Task: estimate the HSE06 result for NbOCl2F (Cmcm).
Answer: theoretical energy band gap 2.68 eV

Task: estimate the DD-r2SCANH with spin-orbit coupling result for orthorhombic LiGaSe2.
Answer: theoretical energy band gap 3.75 eV
Experiment gives it a band gap of 3.66 eV (at 80 K, from the optical absorption edge, on a single crystal).